Simulation summary

Experiment gives unstrained CoAl2O4 (Fd-3m) a highest zone-centre phonon of 755 cm⁻¹ (single crystal, Raman). DFT (PBEsol) gives CoAl2O4 spinel (+3.6% (001) biaxial strain, out-of-plane dimension fixed) (remark: without LO-TO splitting) a highest phonon wavenumber at q = 0 (without LO–TO splitting) of 686 cm^-1.
rev-vdW-DF2 predicts that a 2D sheet of GeSb2Se4 (under an in-plane biaxial strain of -0.8%) has an E_strained − E_unstrained of 1.040 meV/atom and an average in-plane stress σ2D (+ tensile, − compressive) of -1.029 N/m.
rev-vdW-DF2 gives PbTiO2S (Pmm2) a formation energy from the elements of -2.0 eV/atom.
DFT-LDA gives a 2D sheet of TiS2 (constrained to the HfS2 lattice) a conduction band minimum below the vacuum level of 5.8 eV.
PET-OMat-S (machine-learned potential) predicts that MgCd4S5 (I-4m2) has a stiffness matrix element C44 of 26.46 GPa.
DFT (PBEsol) gives Pb2TiSnO6 (Pmm2) (+0.75% biaxial strain in the (001) plane) a hole effective mass mh* harmonically averaged over directions of 0.582 m_0, an E_strained − E_unstrained of 0.990 meV/atom and an average of the two in-plane principal stresses (tension taken as positive) of 1.800 GPa.
DFT (PBEsol) gives Sr6SnGeO2 (Pmma) (Pmma order with 33% unlike pairs) a mean atomic volume of 26 Å³/atom.
rSCAN gives DyBi2O4Br (P4/mmm) (on the lattice of DyBi2O4Cl) a largest on-site spin moment of 4.851 μ_B.